First-principles data

A15 Mo3Ga (space group Pm-3n); GGA-PBEsol; cell volume per atom 14.9 Å^3/atom; vs experiment: volume 15.11 Å³/atom (300 K, diffraction)
monoclinic zirconium orthogermanate (space group P2_1/m, monoclinic), at a pressure of 6 GPa; rigid-ion Morse (force field) (remark: doubtful: it relaxed to a cell whose proportions differ from the given one's by over 8%); cell volume per atom 11.0 Å^3/atom; vs experiment: ZrGeO4 (I41/a) at ambient pressure: volume 10.41 Å³/atom (diffraction)
RhSi (space group P21/c); GGA-PBE; cell volume per atom 13.4 Å^3/atom; vs experiment: volume 13.04 Å³/atom (diffraction)
fcc elemental ruthenium; GGA-PBE; cell volume per atom 13.8 Å^3/atom; vs experiment: Ru (P63/mmc): volume 13.55 Å³/atom (diffraction)
Hf3ZrS8 (space group Pmm2); SevenNet-l3i5+D3(BJ) (machine-learned potential); cell volume per atom 20.2 Å^3/atom
rhombohedral Sr4SSe3 (space group R-3m, rhombohedral), uniaxially strained by +0.5% along [11-20]; GGA-PBE; cell volume per atom 30.5 Å^3/atom
hexagonal Co-Ni compound CoNi (space group P6_3/mmc, hexagonal); r²SCAN; cell volume per atom 10.6 Å^3/atom
ε-molybdic oxide, uniaxially strained by +1.6% along [010]; r2SCAN+rVV10; cell volume per atom 12.4 Å^3/atom; vs experiment: unstrained MoO3 (Pnma): volume 12.69 Å³/atom (diffraction)
hexagonal yttrium indium gallium oxide Y2InGaO6 (space group P-6m2, hexagonal); GGA-PBE; cell volume per atom 13.6 Å^3/atom
tetragonal barium strontium oxide Ba4SrO5 (space group I4/mmm, tetragonal); WC; cell volume per atom 20.0 Å^3/atom
BaCa2F6 (space group P-3m1); PET-MAD-S 1.6+D3(BJ) (machine-learned potential); cell volume per atom 15.4 Å^3/atom
trigonal magnesium zinc telluride MgZnTe2 (space group P3m1, trigonal), biaxially strained by -0.8% in the (0001) plane; CHGNet 0.3.0 (machine-learned potential); cell volume per atom 31.6 Å^3/atom